{"formula": "hexagonal diamond Si", "sg": "No. 194", "case": "biaxial ε∥ = +0.75%, (0001) plane", "xc": "DFT-r2SCAN", "cell volume per atom [Å³/atom]": 20.4, "experiment": "unstrained Si (Fd-3m): volume = 20.02 Å³/atom (298 K, diffraction)"}
{"formula": "MoPt", "sg": "Pmma", "xc": "MS-PBEl", "cell volume per atom [Å³/atom]": 14.9}
{"formula": "TlTeS", "sg": "No. 1", "case": "biaxial ε∥ = +1.5%, (001) plane", "xc": "r2SCAN+SOC", "cell volume per atom [Å³/atom]": 32.1}
{"formula": "NaMgHgSb", "sg": "No. 216", "xc": "DFT-r2SCAN", "cell volume per atom [Å³/atom]": 23.9}
{"formula": "hexagonal Ni3Sn", "case": "biaxial ε∥ = -1.6%, (10-10) plane", "xc": "SevenNet-l3i5 (machine-learned potential)", "cell volume per atom [Å³/atom]": 12.8, "experiment": "unstrained Ni3Sn (P63/mmc): volume = 12.89 Å³/atom (diffraction)"}
{"formula": "ZrPd4Pt4", "sg": "No. 8", "xc": "DFT-r2SCAN", "cell volume per atom [Å³/atom]": 15.5}
{"formula": "fcc Zn", "xc": "MACE-MPA-0 (machine-learned potential)", "cell volume per atom [Å³/atom]": 15.0, "experiment": "Zn (P63/mmc): volume = 15.21 Å³/atom (diffraction)"}
{"formula": "K2SCl4IBr", "sg": "No. 79", "xc": "PET-MAD-S 1.6 (machine-learned potential)", "cell volume per atom [Å³/atom]": 29.2}
{"formula": "Nb4MoC2N3", "sg": "P-6m2", "xc": "AM05", "cell volume per atom [Å³/atom]": 10.6}
{"formula": "PtTe2", "sg": "No. 164", "case": "biaxial ε∥ = -2.4%, (0001) plane", "xc": "rSCAN", "cell volume per atom [Å³/atom]": 26.4, "experiment": "unstrained PtTe2 (P-3m1): volume = 24.43 Å³/atom (diffraction)"}
{"formula": "LaAlSb2S6", "sg": "R3m", "xc": "PET-OMAD-S+D3(BJ) (machine-learned potential)", "cell volume per atom [Å³/atom]": 22.0}
{"formula": "WNiCu2", "sg": "P4mm", "xc": "r2SCAN-L", "cell volume per atom [Å³/atom]": 12.6}
{"formula": "RbNaH2Cl4", "sg": "I422", "xc": "DFT-r2SCAN", "cell volume per atom [Å³/atom]": 23.2}
{"formula": "HfWC", "sg": "No. 157", "xc": "optPBE-vdW", "cell volume per atom [Å³/atom]": 14.2}
{"formula": "TaRhFe", "sg": "No. 194", "xc": "DFT-HSE06", "cell volume per atom [Å³/atom]": 13.6}
{"formula": "Lu2Ge2O7", "sg": "No. 12", "xc": "DFT-r2SCAN", "cell volume per atom [Å³/atom]": 13.6, "experiment": "Lu2Ge2O7 (P41212): volume = 12.57 Å³/atom (diffraction)"}
{"formula": "VRu2Zn", "sg": "No. 123", "case": "at p = 16 GPa", "xc": "DFT-PBEsol", "cell volume per atom [Å³/atom]": 12.4}
{"formula": "K2InF5", "sg": "No. 123", "xc": "optB88-vdW", "cell volume per atom [Å³/atom]": 19.7}
{"formula": "LaCuHfS4", "sg": "Imma", "xc": "DFT-r2SCAN", "cell volume per atom [Å³/atom]": 23.5}
{"formula": "LiIn2SbTe2", "sg": "No. 119", "case": "biaxial ε∥ = +0.75%, (110) plane", "xc": "PET-OMAD-S (machine-learned potential)", "cell volume per atom [Å³/atom]": 33.4}
{"formula": "TiAg", "sg": "P-6m2", "case": "1 + 1 superlattice", "xc": "DFT-PBEsol", "cell volume per atom [Å³/atom]": 16.4, "experiment": "TiAg (P4/mmm): volume = 17.17 Å³/atom (diffraction)"}
{"formula": "Pb4GeSn3", "sg": "P-43m", "xc": "BLYP", "cell volume per atom [Å³/atom]": 42.1}
{"formula": "InGa3P3As", "sg": "No. 160", "xc": "HISS", "cell volume per atom [Å³/atom]": 21.9}
{"formula": "SnTiS2Se2", "sg": "No. 156", "xc": "r2SCAN+rVV10", "cell volume per atom [Å³/atom]": 23.0}